DFT results

compound	symmetry	case	functional	remark	result	experiment
Pd6 S1	R-3m	-	mBEEF	-	volume per atom 14.8 Å^3/atom	-
Br1 H3 Pb1	Cmc21	at 5 GPa	rev-vdW-DF2	-	CBM effective mass 0.27 m_e	-
As	C2/m	-	rVV10	doubtful: it relaxed to a cell whose proportions differ from the given one's by over 8%	bulk modulus K 41 GPa	As (R-3m): bulk modulus 41.2 GPa (single crystal, single-crystal X-ray diffraction in helium at room temperature)
Ge6 S1 Te5	C2/m	-	GGA-PBEsol	-	average distance from the Ge site to its 6 nearest neighbors 2.904 Å	-
Cr1 Li2 O4 Sr1	I-42m	-	OFR2	-	volume per atom 11.6 Å^3/atom	-
MgCdPb2O4	Pmm2	-	sX-LDA	-	calculated direct gap Eg,dir 2.280 eV; median photon energy hν for optical transitions 5.780 eV	-
NbRu2Li	Fm-3m	-	r²SCAN	-	volume per atom 14.1 Å^3/atom	-
Sc2 Se3	Fddd	+1.5% uniaxial strain along [001]	HSE12s	-	calculated band gap 1.53 eV	unstrained Sc2 Se3 (Fddd): band gap 2.13 eV
Ge1 Ir1 Mn1 Mo1	F-43m	-	r²SCAN	doubtful	lowest zone-center optical phonon frequency (negative if imaginary) 162.6 cm^-1	-
Cr2 Pt3	I4/mmm	-	WC	doubtful	magnetic moment 0.20 μB/atom	-
C2H9N11O8	C2/c	-	r2SCAN+D3(BJ)	doubtful	CBM effective mass 5.63 m_e	-
Li1 O6 Pb2 Sc1	R3	-	MACE-MPA-0 (machine-learned potential)	-	volume per atom 13.1 Å^3/atom	-
wurtzite-derived Mg2PN3	-	+1.2% uniaxial strain along [010]	r²SCAN	-	E_strained − E_unstrained 1.020 meV atom⁻¹; σ_uniaxial (tensile > 0) 2.683 GPa	-
Cd2 Cs2 K1 Mg2 Rb1 Sb4	Fmm2	+2.4% uniaxial strain along [100], other dimensions held	LAK	-	hole effective mass (harmonic mean over directions) 0.410 m_e	-
Rb2CsNbO4	I-42m	+3% shear strain between [001] and [100]	M06-SX	-	calculated band gap 5.03 eV	-
O4 Rb3 Tc1	I-42m	+2% uniaxial strain along [100], other dimensions held	RS-DDH	-	calculated band gap 3.35 eV	-
Be3 Cd2 Te5	I-4m2	-	HSE	-	calculated band gap 2.57 eV	-
Ag2 Ir1 Mo2 Pt3	Pmm2	-3% uniaxial strain along [001]	r²SCAN	-	longest Pt bond length in the first coordination shell 2.830 Å; ⟨ε⊥⟩ 0.988 %	-
Hf2 Ir1 O8 Ti1	C2/m	-3% biaxial strain in the (001) plane	vdW-DF2	-	calculated band gap 0.00 eV	-
Cr1 Ir5	Cmmm	spins up-up-down	r²SCAN	doubtful: it includes the strain energy of another functional's geometry	ΔE relative to the FM-initialised state 202.4 meV per Cr atom	-
Cu4 In4 S1 Se7	Imm2	-	r²SCAN	-	lattice constant a 8.191 Å; lattice parameter b 8.203 Å; c 11.50 Å; density 5.582 g/cm3; ⟨dNN⟩ 2.431 Å	-
Mo1 N2 Ta1	P-3m1	-	r²SCAN	-	electronic density of states near the Fermi level (within about 0.4 eV) 0.361 states/eV per atom	-
F6 Mo1 Sb1	R-3	-	WC	doubtful: it includes the strain energy of another functional's geometry	heat of formation -2.21 eV atom⁻¹	-
Cr1 Cu2 Se4	I-42m	+1% uniaxial strain along [001]	rev-vdW-DF2	-	E_strained − E_unstrained 0.141 meV atom⁻¹; σ_uniaxial (tensile > 0) 0.290 GPa	-
C1 Se1	Pnma	at 0.5 GPa	SCAN0	doubtful: the result may owe much to the strain of another method's geometry	589 nm reflectivity 11.97 %; refractive index at 589 nm 2.058; refractive index at 193 nm 2.760; absorption index k at 193 nm 1.075	-
Fe1 La1 O6 Sn1 Sr1	Pc	-	HSE	not the ground state	lattice constant a 5.623 Å; lattice parameter b 5.675 Å; c 9.743 Å; density 6.492 g/cm3; ⟨dNN⟩ 2.112 Å; angle β between the conventional lattice vectors a and c 125.1 deg	-
La4SeS3O4	Cm	-	GGA-PBEsol	-	CBM effective mass 0.51 m_e	-
Au1 Nb2	I4/mcm	-	WC	-	electronic density of states near the Fermi level (within about 0.2 eV) 0.969 states/eV per atom	-
C5H4Br2OS2	C2/c	at 3 GPa	r2SCAN+D3(BJ)	-	volume per atom 12.8 Å^3/atom	C5H4Br2OS2 (C2/c) at ambient pressure: volume 15.00 Å³/atom (100 K, diffraction)
Ba1 Cd2 Cs2 S4	C2/m	-	GGA-PBEsol	-	heat of formation -1.20 eV atom⁻¹	-
Ca3HfRh8	P3m1	-	MACE-MPA-0 (machine-learned potential)	-	lowest zone-center optical phonon frequency (negative if imaginary) 52.18 cm^-1	-
Hf1 Mo2 Se4 Te2	Cm	-	r2SCAN+rVV10	-	electronic density of states near the Fermi level (within about 0.2 eV) 0.441 states/eV per atom	-